Formula & Space group & Case & Method & Result & experimental value \\
\hline
B1 sodium iodide & - & at 1.5 GPa & DFT (PBEsol) & elastic stiffness constant C$_{44}$ 7.28 GPa; VRH Poisson's ratio 0.298; longitudinal sound speed in the polycrystalline material 3.119 km s⁻¹; speed of sound (shear waves, polycrystal) 1.673 km s⁻¹; Θ$_D$ (elastic) 178.2 K & NaI (Fm-3m) at ambient pressure: C44 7.37 GPa (single crystal, 293 K, ultrasonic), Poisson's ratio 0.27 (polycrystal, 298 K), longitudinal speed of sound 2.72 km/s (298 K); NaI (NaCl structure, Fm-3m) at ambient pressure: transverse speed of sound 1.518 km/s (polycrystal, derived from elastic constants and density, VRH average); NaI (cubic, Fm-3m) at ambient pressure: Debye temperature 164 K (single crystal) \\
ZrVC$_2$ & No. 187 & - & PET-OMat-S (machine-learned potential) & elastic stiffness constant C$_{44}$ 129.4 GPa; VRH Poisson's ratio 0.350 & - \\
NiAs-type ScTe & P63/mmc & - & PET-OMAD-S (machine-learned potential) & elastic stiffness constant C$_{44}$ 62.35 GPa; VRH Poisson's ratio 0.320; longitudinal sound speed in the polycrystalline material 4.101 km s⁻¹; speed of sound (shear waves, polycrystal) 2.112 km s⁻¹; Θ$_D$ (elastic) 242.3 K & - \\
indium(III) nitride & - & under biaxial strain of +1.2% in the (0001) plane & DFT (PBEsol) & elastic stiffness constant C$_{44}$ 50.37 GPa; ΔE vs. the undeformed cell 3.146 meV atom⁻¹; mean in-plane stress (negative in compression) 2.937 GPa; VRH Poisson's ratio 0.312; longitudinal sound speed in the polycrystalline material 5.397 km s⁻¹; speed of sound (shear waves, polycrystal) 2.820 km s⁻¹ & InN (P63mc): C44 55 GPa (film, grazing-incidence inelastic x-ray scattering) \\